Calculations on a neutral vacancy on the Nb sublattice (v<sub>Nb</sub>) in NbVFe<sub>2</sub> (P4/mmm) (32-atom supercell, referenced to the pure elements) with SCAN+rVV10 (remark: doubtful: it includes the strain energy of another functional's geometry) yield a defect formation enthalpy ΔH<sub>f</sub> of 3.4 eV.

With r2SCAN+D3(BJ), we obtain for La<sub>2</sub>PtAs<sub>2</sub> (P6<sub>3</sub>/mmc) a density of states N(E) averaged over approximately E<sub>F</sub> ± 0.4 eV of 0.211 states/eV per atom.

With DFT-LDA, we obtain for NiAl<sub>2</sub>O<sub>4</sub> (I4<sub>1</sub>/amd) a density of states N(E) averaged over approximately E<sub>F</sub> ± 0.4 eV of 0.453 states/eV per atom, a spin polarization near the Fermi level of -99.66 % and a max. atomic spin moment m<sub>s</sub> of 1.580 μB.

With r2SCAN+D3(BJ), we obtain for a neutral Cl interstitial in KCdBiCl6 (P312) (27-atom cell) a net spin magnetisation per cell of 1 μB and a max. atomic spin moment m<sub>s</sub> of 0.487 μB.

With r2SCAN meta-GGA, we obtain for the (110) face of La<sub>2</sub>AuGe (Fm-3m) (thickness t = 10.5 Å) a surface energy of 0.8 J m⁻².

With r2SCAN meta-GGA, we obtain for the (010) surface of GaTaO4 (Pna21) (4.6 Å film) a surface energy of 1.8 J m⁻².

With r2SCAN meta-GGA, we obtain for a (100)-oriented surface of tetragonal Sr2FeMoO6 (I4/m) (8.3 Å thick film) (remark: doubtful) a calculated band-gap energy of 0.0 eV. In the lab, bulk Sr2FeMoO6 (tetragonal double perovskite, I4/m) shows a band gap of 0 eV (metallic, no gap).

Calculations on the (11-20) face of Sc<sub>2</sub>ZrN<sub>2</sub> (R-3m) (thickness t = 8.0 Å) with HSE06 hybrid DFT yield a density of states N(E) averaged over approximately E<sub>F</sub> ± 0.2 eV of 0.525 states/eV per atom.

With DFT (PBEsol), we obtain for Cr<sub>4</sub>BC (I422) a volume per atom of 9 A^3/atom.

Calculations on a neutral vacancy on the Zn sublattice (V<sub>Zn</sub>) (next to 3 Se and 1 Te) in Zn<sub>4</sub>Se<sub>3</sub>Te (Amm2) (32 atoms/cell) with r2SCAN+D3(BJ) (remark: doubtful: the moment doesn't fit the electron count, so bands are partly filled on this k-mesh) yield a net spin magnetisation per cell of 1.022 μB and a max. atomic spin moment m<sub>s</sub> of 0.239 μB.

Calculations on MoTe2 (P21/m) with r2SCAN+D3(BJ) yield a cell parameter a of 6.327 Å, a unit-cell edge length b of 3.498 Å, a cell parameter along the c axis of 13.95 Å, a mass per unit volume of 7.561 g/cm^3, an average nearest-neighbour interatomic distance of 2.732 Å and an interaxial angle β in the conventional cell of 92.65 degrees. Experimentally, it has a = 6.328, b = 3.475, c = 13.861 Å (1T' monoclinic, single crystal, synchrotron XRD, on the paper's own axes) and a density of 7.67 g/cm³ (β, monoclinic).

With DFT (PBEsol), we obtain for Cd<sub>8</sub>SeTe<sub>7</sub> (Pmm2) (remark: doubtful) a refractive index at 589 nm of 3.457, a refractive index at 193 nm of 1.260 and a k at 193 nm of 2.239.